Simulation summary

1. Zn$_{2}$Cd$_{2}$S$_{3}$Se (#156): r2SCAN unit-cell edge length a 4.020 Å, cell length c 13.27 Å
2. NbWTi2O8 (Immm): r2SCAN E$_{f}$ -2.87 eV/atom
3. Cd3MgSe4 (R-3m), neutral Mg interstitial, 32-atom cell: PBEsol density of electronic states g(E) within roughly 0.4 eV on either side of the Fermi level 0.087 states/eV per atom
4. BeSnAs2 (R3m), (11-20) surface, 7.9 Å film: LDA surface energy 0.80 J/m^2
5. LaSO (Cmce), (110) surface, 10.7 Å film: LDA conduction band minimum below the vacuum level 1.94 eV
6. (11$\bar{2}$0) Cd$_{4}$S$_{3}$Se surface (#156), thickness t = 6.4 Å: PBE surface energy 0.31 J/m^2
7. chalcopyrite MgSiN2 (I-42d), (110) surface, 4.9 Å film: HSE06@PBE calculated E$_{gap}$ 3.27 eV; vs lab value: bulk MgSiN2 (Pna21): band gap = 5.6 eV (X-ray emission and absorption)
8. Al$_{2}$GaInSe$_{6}$ (#146): PBEsol unit-cell edge length a 6.541 Å, cell length c 17.61 Å
9. KBiS2 (R-3m): PBE volume per atom 27.9 Å^3/atom; vs lab value: volume = 27.18 Å³/atom (293 K, diffraction)
10. C16 RhZr$_{2}$, Au$_\text{Rh}$ defect, substitution level 1/8: LDA density of electronic states g(E) within roughly 0.4 eV on either side of the Fermi level 1.255 states/eV per atom
11. NbMoS$_{2}$Se$_{2}$ (#156), neutral Vac$_\text{Mo}$ defect, simulation box of 24 atoms: r2SCAN+D3(BJ)-ATM density of electronic states g(E) within roughly 0.4 eV on either side of the Fermi level 0.517 states/eV per atom
12. (010) Al$_{3}$CuNiCo surface (#38), thickness t = 8.2 Å: vdW-DF-cx density of electronic states g(E) within roughly 0.2 eV on either side of the Fermi level 0.480 states/eV per atom
13. (11$\bar{2}$0) Al$_{2}$AsBi surface (#160), thickness t = 8.5 Å: PBEsol calculated direct gap E$_{g}$,dir 1.047 eV
14. TaSiC2 (P63mc), N substituting for C (next to 3 Si and 1 Ta), 1 in 16: PBEsol density of electronic states g(E) within roughly 0.4 eV on either side of the Fermi level 0.392 states/eV per atom
15. Co3Au (Pm-3m), (111) surface, 6.3 Å film: PBEsol average nearest-neighbour interatomic distance 2.443 Å, z$_{max}$ − z$_{min}$ of the slab's atomic positions 4.385 Å, minimum distance between any two atoms 2.367 Å
16. InLi (#221), neutral Li$_\text{In}$ defect, 32-atom supercell, Li-rich conditions: SCAN (remark: doubtful: it includes the strain energy of another functional's geometry) defect formation energy -0.66 eV
17. Ge2SiN4 (I-42d), Al substituting for Ge, 1 in 8: MACE-MPA-0 (machine-learned potential) energy of substitution -2.01 eV
18. Zn$_{4}$ScNaN$_{4}$ (#10), neutral Vac$_\text{N}$ defect (next to 1 Na, 2 Sc and 4 Zn), 30-atom cell, chemical potentials of the pure elements: r2SCAN+D3(BJ)-ATM (remark: doubtful: it includes the strain energy of another functional's geometry) defect formation energy 2.58 eV
19. indium antimonide-I: PET-OMat-S (machine-learned potential) modulus of rigidity (Hill average) 16.38 GPa, Young's modulus E in the Hill approximation 42.90 GPa, elastic tensor component C$_{11}$ 50.09 GPa, elastic tensor component C$_{12}$ 31.17 GPa, elastic tensor component C$_{44}$ 23.66 GPa, isotropic Poisson ratio (VRH) 0.309; vs lab value: shear modulus = 22.1 GPa (isotropic average of measured elastic constants), Young's modulus = 61.9 GPa (zincblende, isotropic polycrystal average), C11 = 67.2 GPa (ZnS type, single crystal, adiabatic), C12 = 36.7 GPa (single crystal, 298 K, adiabatic), C44 = 30.2 GPa (single crystal, 300 K), Poisson's ratio = 0.298 (isotropic average of measured elastic constants)
20. TiMoTe3Se, sheet: PBE vacuum work function 4.78 eV
21. RhCoRu (#156): WC density of electronic states g(E) within roughly 0.4 eV on either side of the Fermi level 1.296 states/eV per atom, spin polarization near the Fermi level -8.49 %, largest atomic spin magnetic moment 1.305 μ_B
22. LiF (Pm-3m): PBE volume per atom 8.3 Å^3/atom; vs lab value: LiF (Fm-3m): volume = 8.17 Å³/atom (diffraction)
23. W3MoSi8 (P2/m), Mn substituting for W (site 1 of 2), 1 in 6: PBEsol density of electronic states g(E) within roughly 0.4 eV on either side of the Fermi level 0.176 states/eV per atom, spin polarization near the Fermi level 19.35 %, total magnetization of the cell 0.700 μ_B, largest atomic spin magnetic moment 0.698 μ_B
24. (100) Fe$_{2}$BaOS$_{2}$ surface (#59), thickness t = 3.8 Å: PBEsol average nearest-neighbour interatomic distance 2.036 Å, z$_{max}$ − z$_{min}$ of the slab's atomic positions 2.461 Å, minimum distance between any two atoms 1.814 Å
25. Sn$_{2}$HfS$_{5}$Se, ultrathin sheet: r2SCAN VBM depth below vacuum 6.42 eV
26. VMoS$_{4}$ (#187), Bi$_\text{Mo}$ defect, substitution level 1/4: PBE+D3(BJ) density of electronic states g(E) within roughly 0.4 eV on either side of the Fermi level 0.483 states/eV per atom, spin polarization near the Fermi level -18.02 %, total magnetization of the cell 2.601 μ_B, largest atomic spin magnetic moment 0.678 μ_B
27. TiZrCN (P4/mmm): WC density of electronic states g(E) within roughly 0.2 eV on either side of the Fermi level 0.332 states/eV per atom, Fermi-surface average of v$_{F}$ 6.076 10⁵ m/s
28. copper(II) selenide (CuSe) (#216): PBE+D3 (remark: doubtful: it includes the strain energy of another functional's geometry) E$_{f}$ -0.10 eV/atom; vs lab value: CuSe (P63/mmc): formation enthalpy = -39.5 kJ/mol (298 K)
29. Rh$_{2}$NiS$_{4}$ (#227): LDA volume per atom 15.6 Å^3/atom
30. (001) TiCr$_{2}$S$_{4}$ surface (#12), thickness t = 10.6 Å: PBEsol density of electronic states g(E) within roughly 0.2 eV on either side of the Fermi level 0.703 states/eV per atom, spin polarization near the Fermi level 26.59 %, largest atomic spin magnetic moment 1.330 μ_B
31. beta-gallium oxide (#12): PBE0@PBE calculated E$_{gap}$ 4.75 eV; vs lab value: band gap = 4.6 eV (beta, monoclinic, powder, 300 K, diffuse reflectance)
32. (11$\bar{2}$0) HCdOCl surface (#186), thickness t = 3.7 Å: HSE06@PBE conduction band minimum below the vacuum level 3.70 eV